alpha-germanium telluride in R3m | GW (G0W0@PBE) (remark: doubtful: the k-points may have missed a band edge, or a crossing of bands) | computed energy gap: 0.83 eV [experimental value: optical gap 0.8 eV (crystalline, approximate absorption edge, probably Burstein-shifted above the true gap)]
Na₃Cl₂I in P3̄m1, Te_I center, site fraction 1/4 | RPBE+D3 (remark: doubtful: the moment doesn't fit the electron count, so bands are partly filled on this k-mesh) | total spin moment ms of the cell: 0.777 Bohr magnetons | maximum spin magnetic moment on a single atom: 0.311 Bohr magnetons
Cr2Cl3Br3 in R3 | LDA (remark: doubtful: it includes the strain energy of another functional's geometry) | enthalpy of formation: -1.19 eV/atom
lanthanum tantalate (LaTaO₄) in P2/c | MACE-MPA-0 (machine-learned potential) | cell volume per atom: 14.1 A^3/atom [experimental value: LaTaO4 (Cmc21): volume 13.72 Å³/atom (diffraction)]
(112̄0) GeSi₂ surface in P3m1, 3.9 Å slab, dangling bonds saturated with H | r²SCAN | computed Eg (direct): 2.403 eV
TaWN₂ in P6̄m2 | r²SCAN | D(E) averaged from about 0.2 eV below to about 0.2 eV above EF: 0.411 states/eV per atom | mean magnitude of the group velocity on the Fermi surface: 5.571 10⁵ m/s
In₂B₂AsP₃ in Fmm2 | MACE-MPA-0 (machine-learned potential) (remark: doubtful: it relaxed to a cell whose proportions differ from the given one's by over 8%) | VRH shear modulus G: 21.66 GPa | Young's modulus E in the Hill approximation: 59.20 GPa | maximum zone-centre vibrational frequency of the computational cell: 461.0 cm-1 | energy of mixing ΔE_mix (reference states: InBAs₂ and InBP₂, both in space group P4̄m2): -11.42 meV/atom | polycrystalline Poisson's ratio ν (Hill average): 0.367 | Vickers hardness predicted by an empirical model: 3.270 GPa
tellurium trioxide (TeO₃) in Pnma, (100) slab, 13.2 Å thick | PBE | computed Eg (direct): 0.500 eV
NiZnSe₂ in R3̄m | MACE-MPA-0 (machine-learned potential) | cell volume per atom: 17.6 A^3/atom
orthorhombic Ag₃Sn, Zn_Ag center (site 1 of 2), 8.33% Zn doping | PBE (remark: doubtful: the k-mesh, or the interpolation on it, may be too coarse) | D(E) averaged from about 0.4 eV below to about 0.4 eV above EF: 0.251 states/eV per atom
MoV₄Si₃ in I4/mcm | r²SCAN | cell volume per atom: 13.3 A^3/atom
(110) zincblende gallium phosphide surface, 5.8 Å thick | PBEsol | ionisation energy: 5.38 eV [experimental value: ionisation energy 6.01 eV ((110) face)]